* monoclinic indium tin sulfide (In₂Sn₃S₇) (P2₁/m), neutral Sn-site vacancy (site 1 of 3), calculated in a cell of 48 atoms: DFT-HSE06 (remark: doubtful) calculated width of the largest electronic gap close to E_F 0.619 eV
* monoclinic sodium chromium fluoride (Na₂CrF₄) (P2₁/c), (010) facet, film thickness 14.0 Å: SCAN+rVV10 net magnetic moment μ 0.57 μ_B/atom
* hexagonal TaNb₃C₂N₂ (P-6m2), neutral Nb-site vacancy (next to 3 C and 3 N), calculated in a cell of 32 atoms: DFT-r2SCAN avg. 1NN radial relaxation around the defect (+ outward, − inward) 0.061 Å, max. displacement of host atoms 0.098 Å
* wurtzite magnesium telluride, Y-for-Mg substitution, 1/24 substitution: mBEEF net magnetic moment of the simulation cell (spin only) 1 Bohr magnetons, max. atomic spin moment m_s 0.527 Bohr magnetons
* YSI, Cl-for-S substitution in a sheet, 1/12 substitution: DFT-r2SCAN energy of substitution 1.08 eV
* tetragonal V₂Au₃ intermetallic (P4/nmm): DFT-PBEsol (remark: doubtful) mean atomic volume 15.6 Å^3/atom
* rhombohedral cadmium zinc oxide (Cd₂Zn₃O₅) (R-3m), Mn-for-Zn substitution (site 1 of 2), 1/12 substitution: r2SCAN+rVV10 (remark: doubtful: the moment doesn't fit the electron count, so bands are partly filled on this k-mesh) net magnetic moment of the simulation cell (spin only) 4.829 Bohr magnetons, max. atomic spin moment m_s 4.242 Bohr magnetons
* Sr3La3ScSe8 (R-3m), neutral Se vacancy (6-fold site), 30-atom cell, from the pure elements: DFT-PBEsol formation enthalpy 4.71 eV
* Ti2PBi (P63/mmc), (11-20) surface, 7.3 Å film: vdW-DF2 density of electronic states g(E) within roughly 0.2 eV on either side of the Fermi level 0.749 states/eV per atom
* orthorhombic Ba₂IrPdIn₄ intermetallic (Amm2), (010) facet, film thickness 4.5 Å: DFT-r2SCAN calculated energy gap 0.00 eV
* trigonal Mg₃Cd₃S₄Te₂ (P3m1), neutral Cd-site vacancy (next to 3 S and 1 Te), supercell size: 48 atoms, reference: pure elements: DFT (LDA) formation enthalpy 2.47 eV
* orthorhombic thallium aluminum fluoride (Tl₂AlF₅) (Cmcm), Zn-for-Tl substitution, 1/8 substitution: DFT-HSE06 lattice constant a 9.380 Å, b-axis lattice constant 9.302 Å, unit-cell parameter c 7.300 Å, average distance from the dopant site to its 10 nearest neighbors 2.881 Å, relative variation of the volume per atom 4.335 %
* trigonal Hf₃ZrS₅Te₃ (P3m1): rVV10 density of electronic states g(E) within roughly 0.4 eV on either side of the Fermi level 0.255 states/eV per atom
* tetragonal MgPt₂Al intermetallic (I4/mmm), (100) facet, film thickness 6.1 Å: HSE03+SOC density of electronic states g(E) within roughly 0.2 eV on either side of the Fermi level 0.363 states/eV per atom
* Sr2PtSn6 (P-3m1), (0001) surface, 6.0 Å film: DFT-PBEsol work function Φ 3.62 eV
* monoclinic SnGe₉Si₂ (Cm), Bi-for-Ge substitution (site 4 of 9), 1/27 substitution: DFT-PBEsol energy of substitution 1.23 eV
* tetragonal La₂PtCu₃Al₄ intermetallic (P-4m2), Si-for-Al substitution (site 2 of 3), 1/16 substitution: DFT-PBEsol density of electronic states g(E) within roughly 0.4 eV on either side of the Fermi level 0.627 states/eV per atom
* Ag3PSe4 (Pmn21), Ti substituting for P, 1 in 4: optB86b-vdW calculated width of the largest electronic gap close to E_F 0.628 eV, calculated gap between the highest occupied and lowest unoccupied levels 0.000 eV
* tetragonal Pt₉Pd₂Zn intermetallic (P4/mmm), neutral Pt-site vacancy (site 3 of 4), calculated in a cell of 48 atoms: DFT-r2SCAN density of electronic states g(E) within roughly 0.4 eV on either side of the Fermi level 1.140 states/eV per atom
* orthorhombic beryllium zinc sulfide (BeZnS₂) (Pmn2₁), (010) facet, film thickness 7.2 Å: DFT-HSE06 ionisation energy 6.64 eV
* monoclinic Sc₃Au₂Ga₄ intermetallic (C2/m), (001) facet, film thickness 7.3 Å: SG4 (remark: doubtful: it includes the strain energy of another functional's geometry) surface energy γ 1.26 J/m2
* Hg2CuTi-type Mn₂CoGa: DFT-PBEsol (remark: doubtful) density of electronic states g(E) within roughly 0.2 eV on either side of the Fermi level 0.296 states/eV per atom, Fermi velocity averaged over the Fermi surface 1.749 10⁵ m/s, spin polarization near the Fermi level 78.88 %, max. atomic spin moment m_s 2.585 Bohr magnetons
* orthorhombic Ta₅B₂Si (Fmmm), Sn-for-Si substitution, 1/4 substitution: MS1 (remark: doubtful: it includes the strain energy of another functional's geometry) energy of substitution 2.07 eV
* trigonal TaMo₃S₇Te (P3m1), neutral interstitial Ta, supercell size: 36 atoms, reference: pure elements: optB88-vdW (remark: doubtful: it includes the strain energy of another functional's geometry) formation enthalpy 1.97 eV
* monoclinic YAg₄Al₈ intermetallic (C2/m), neutral Ag-site vacancy, calculated in a cell of 26 atoms: DFT-PBEsol density of electronic states g(E) within roughly 0.4 eV on either side of the Fermi level 0.315 states/eV per atom
* orthorhombic Sc₅Fe₂Cu intermetallic (Fmmm), neutral Sc-site vacancy (5-fold site), calculated in a cell of 32 atoms: vdW-DF-C09 density of electronic states g(E) within roughly 0.4 eV on either side of the Fermi level 1.192 states/eV per atom, spin polarization near the Fermi level -20.06 %, net magnetic moment of the simulation cell (spin only) 5.68 Bohr magnetons, max. atomic spin moment m_s 1.674 Bohr magnetons
* hexagonal Ga₂TeSe (P6₃mc), two-dimensional structure, 1L: HLE16 calculated energy gap 1.92 eV; vs expt.: GaTe0.5Se0.5 (alloy, monoclinic, C2/m): band gap 1.8 eV (nanostructure, photoluminescence)
* rhombohedral zirconium molybdenum carbide (Zr₂Mo₂C₃) (R3m): r2SCAN+D3(BJ)-ATM density of electronic states g(E) within roughly 0.4 eV on either side of the Fermi level 0.518 states/eV per atom
* tetragonal potassium manganese antimonide (KMnSb) (P4/nmm): SCAN+rVV10 (remark: not the ground state; doubtful: it includes the strain energy of another functional's geometry) ΔE_f -0.35 eV/atom
* monoclinic gallium orthotantalate (C2/m), (001) facet, film thickness 6.4 Å: DFT-PBEsol CBM depth below vacuum 3.13 eV
* trigonal molybdenum cobalt silicide (MoCo₃Si₅) (P3m1), (11-20) facet, film thickness 3.8 Å: r2SCAN+rVV10 surface energy γ 2.38 J/m2
* BiNbO4 (P-1), H substituting for O (site 8 of 8), 3.12% H: vdW-DF3-opt1 calculated width of the largest electronic gap close to E_F 2.428 eV, calculated gap between the highest occupied and lowest unoccupied levels 0.000 eV; vs expt.: BiNbO4 (P-1): optical gap 3.36 eV (at an unstated temperature, by diffuse reflectance, on a polycrystal)